First-principles data

PBEsol predicts that Ruddlesden–Popper TiLaKO4 (biaxially strained by -0.8% in the (001) plane) has a volume per atom of 14 Å³/atom. Experiment gives unstrained TiLaKO4 (P4/nmm) a volume of 14.20 Å³/atom (298 K, diffraction). PBE predicts that the barium zirconium hafnium oxide Ba3Zr2HfO9 (No. 164) has a volume per atom of 15 Å³/atom. PBEsol predicts that LaPtSb (F-43m) has a volume per atom of 26 Å³/atom. PET-OMat-S (machine-learned potential) predicts that ordered Ga0.5Al0.5As (No. 8) (biaxially strained by -1% in the (001) plane) has a volume per atom of 23 Å³/atom. PBEsol gives Ru4HgPb intermetallic (No. 187) a volume per atom of 16 Å³/atom. SevenNet-l3i5 (machine-learned potential) predicts that the lead mercury selenide PbHgSe2 (No. 166) has a volume per atom of 27 Å³/atom. r²SCAN predicts that the barium strontium manganese oxide BaSrMn2O6 (No. 187) (magnetic ordering: ferromagnetic) has a volume per atom of 13 Å³/atom. PBEsol gives MnCo4Ni3 intermetallic (No. 115) (biaxially strained by +0.8% in the (100) plane) a volume per atom of 11 Å³/atom. PET-OMAD-S (machine-learned potential) predicts that the tin oxide SnO2 (No. 20) has a volume per atom of 22 Å³/atom. In experiments on SnO2 (P42/mnm), the volume is 11.92 Å³/atom (diffraction). SevenNet-0 (machine-learned potential) gives Y2PtSnO6 (R-3) a volume per atom of 14 Å³/atom. r²SCAN predicts that Mg2GeO4 (No. 164) has a volume per atom of 11 Å³/atom. In experiments on Mg2GeO4 (Fd-3m), the volume is 10.01 Å³/atom (diffraction). LDA predicts that InGaAsSb (No. 160) (+1.5% uniaxial strain parallel to [0001]) has a volume per atom of 28 Å³/atom. PBEsol predicts that CaSrNCl (No. 160) has a volume per atom of 20 Å³/atom. rev-vdW-DF2 gives Ge4S2SeTe (No. 6) (biaxially strained by -1% in the (001) plane) a volume per atom of 23 Å³/atom. r²SCAN+D3(BJ) gives ordered InSb0.25As0.75 (No. 215) a volume per atom of 30 Å³/atom. LDA predicts that Li2Ga intermetallic (No. 63) has a volume per atom of 14 Å³/atom. In the lab, Li2Ga (Cmcm) shows a volume of 15.83 Å³/atom (diffraction).